crystal; symmetry; system; theory; result; lab value
AcPdO3; No. 62; -; DFT (r2SCAN); "shear modulus 27 GPa; Young's modulus 76 GPa"; -
CsHgBr3; No. 167; -; r2SCAN+rVV10; volume 34.2 Å³ per atom; CsHgBr3 (P32): volume = 37.04 Å³/atom (296 K, diffraction)
(101) Zr7Mn2Ru2AlO2 surface; No. 44; -; DFT (r2SCAN); surface energy 1.95 J/m²; -
LuVBi2; I4mm; no spin; r2SCAN+rVV10; volume 25.6 Å³ per atom; -
AuTaWTe5; No. 10; -; r2SCAN+rVV10; magnetic moment 0.00 μB per atom; -
HgZn3Se4; No. 121; -; r2SCAN+rVV10; volume 23.9 Å³ per atom; -
Co6Ni2B; No. 123; -; DFT (r2SCAN); bulk modulus 196 GPa; -
Hf2VAu; No. 129; -; PET-OMat, harmonic, on a structure that the potential relaxed and DFT didn't; "lowest optical phonon at Γ (negative if imaginary) by a learned potential -14 cm⁻¹; highest phonon at Γ without the LO shift by a learned potential 251 cm⁻¹; lowest phonon among the waves that double the cell (negative if imaginary) by a learned potential -14 cm⁻¹; most imaginary phonon (negative, or 0 if there is none) by a learned potential -14 cm⁻¹; top of the phonon spectrum by a learned potential 251 cm⁻¹"; -
Ta2Os3IrAl2; No. 224; -; DFT (r2SCAN); magnetic moment 0.09 μB per atom; -
YNbF6; P-1; -; DFT (r2SCAN); "density 4.13 g/cm³; energy above competing phases 85 meV/atom; cohesive energy 5.69 eV/atom"; -
CuFeNbO6; No. 47; -; r2SCAN+U; formation energy -1.63 eV per atom; -
Cr3MnAl2; No. 99; double counting: fixed, bands: r2scan, kelvin: 600; r2SCAN+DMFT at 600 K with a fixed double counting; magnetic ions' share of the states at the poorer edge of the gap by DMFT, taken as 0 if there is no gap or a wide band sets it 0.00 %; -